GGA-PBE run on MnO (R-3m) finished: cell volume per atom = 10.9 A^3/atom [experiment: MnO (Fm-3m): volume = 10.97 Å³/atom (diffraction)]
HSE06 run on Bi4Te3Se3 (P-3m1) finished: computed band gap = 0.76 eV
HSE06 run on Fe₃Li₂O₈Ru (Cc) finished: E_form = -1.62 eV atom⁻¹
DD-r2SCANH with spin-orbit coupling run on CI₂Lu₂ (P3̄m1) finished: computed band gap = 1.00 eV
r2SCAN0 run on BeLiO₄P (Pc) finished: E_form = -2.76 eV atom⁻¹
r²SCAN run on Na4CuO4 (I4/m) finished: mass density = 3.07 g/cm^3, cohesive energy of the solid = 3.37 eV atom⁻¹
r2SCAN+U run on CrMnO₄Ti (P4₁) finished: cell volume per atom = 11.2 A^3/atom
HSE06 run on AlBMg₂O₅ (P2/m) finished: computed direct band gap = 5.07 eV
r²SCAN run on GaLiSi (F4̄3m) finished: cell volume per atom = 16.5 A^3/atom [experiment: volume = 18.83 Å³/atom (diffraction)]
r2SCAN+U run on Cl₈CrLi₅ (Cmmm) finished: mass density = 2.31 g/cm^3, energy relative to competing phases = -4 meV atom⁻¹
r2SCAN+D4 run on BiGeTe₃ (P3̄1m) finished: cell volume per atom = 34.5 A^3/atom
r2SCAN+rVV10 run on Hf2TeBr6 (C2/m) (remark: the crystal is unstable) finished: energy change ΔE on giving off solid Br = 1.31 eV atom⁻¹